Experimentally, AgGaSe2 (I-42d) has a volume of 24.42 Å³/atom (diffraction). We ran WC on chalcopyrite AgGaSe2 and found that its atomic volume is 24.5 Å³ per atom.

We ran PBE+D3(BJ) on LiBaP (space group P-62m, #189) (+1.6% (0001) biaxial strain) and found that its atomic volume is 25.6 Å³ per atom.

We ran r²SCAN on BeSc2P2S (space group P-6m2) and found that its atomic volume is 21.3 Å³ per atom.

In the lab, MgTe (P63mc) shows a volume of 32.42 Å³/atom (diffraction). We ran PET-OMat-S (machine-learned potential) on B3 MgTe and found that its atomic volume is 34.5 Å³ per atom.

Experimentally, unstrained CuSe (P63/mmc) has a volume of 19.31 Å³/atom (diffraction). We ran PBE+D3(BJ) on CuSe (space group P4/nmm, #129) (ε_[110] = +1.6%, uniaxial) and found that its atomic volume is 18.1 Å³ per atom.

We ran GGA-PBEsol on CdZnMn4O8 (space group F222, #22) (+3% (001) biaxial strain) and found that its atomic volume is 11.3 Å³ per atom.

Experimentally, BiSe (Fm-3m) has a volume of 26.87 Å³/atom (diffraction). When nevskite (BiSe) (space group P-3m1, #164) is calculated with PBE+D3(BJ), the atomic volume is 29.1 Å³ per atom.

When YPb2TaO6 (space group Pmm2, #25) is calculated with MACE-MPA-0 (machine-learned potential), the atomic volume is 16.2 Å³ per atom.

We ran PBE+D3(BJ) on LuCu2Li (space group Fm-3m) and found that its atomic volume is 16.1 Å³ per atom.

We ran GGA-PBEsol on La2ScInO6 (space group Fm-3m, #225) and found that its atomic volume is 13.5 Å³ per atom.

When CoNiGeSi (space group Pmc21, #26) (ε_[100] = -1.5%, uniaxial) is calculated with GGA-PBE, the atomic volume is 12.7 Å³ per atom.

We ran PET-OMat-S (machine-learned potential) on SnGe2SiO8 (space group Imm2, #44) (pressure: 4 GPa) and found that its atomic volume is 9.8 Å³ per atom.

When NaBiTiSnO6 (space group R3, #146) is calculated with PET-OMat-S (machine-learned potential), the atomic volume is 12.7 Å³ per atom.

We ran GGA-PBE on AlBN2 (space group Cm, #8) (+0.5% (001) biaxial strain) and found that its atomic volume is 8.9 Å³ per atom.

When Ge2Si (space group C2/m, #12) is calculated with PET-OMAD-S (machine-learned potential), the atomic volume is 21.7 Å³ per atom.

When TiMoN2 (space group P63/mmc) is calculated with GGA-PBEsol, the atomic volume is 9.6 Å³ per atom.

When B2NAs (space group P-6m2, #187) is calculated with LDA, the atomic volume is 12.8 Å³ per atom.

When InGa2N3 (space group Cm, #8) is calculated with GGA-PBE, the atomic volume is 13.2 Å³ per atom.

We ran GGA-PBE on Ti3Hf2C2N3 (space group R3m, #160) and found that its atomic volume is 10.8 Å³ per atom.

When TaNb6N7 (space group P-6m2) (+1.2% biaxial strain in the (0001) plane) is calculated with MACE-MPA-0 (machine-learned potential), the atomic volume is 11.1 Å³ per atom.

When CaTiO3 (Pnma) is measured, the volume is 11.17 Å³/atom (298 K, diffraction). When CaTiO3 (space group P4mm, #99) is calculated with GGA-PBEsol (remark: doubtful: it relaxed to a cell whose proportions differ from the given one's by over 8%), the atomic volume is 11.7 Å³ per atom.

When GaB3N2P2 (space group Amm2, #38) (pressure: 4.5 GPa) is calculated with LDA, the atomic volume is 9.9 Å³ per atom.

When CaRh2P2 (space group I4/mmm, #139) is calculated with SevenNet-0 (machine-learned potential), the atomic volume is 16.1 Å³ per atom.

Experiment gives unstrained RbAgF3 (I4/mcm) a volume of 16.94 Å³/atom (diffraction). When RbAgF3 (space group Pm-3m) (+1% uniaxial strain along [111]) is calculated with SevenNet-0 (machine-learned potential), the atomic volume is 17.4 Å³ per atom.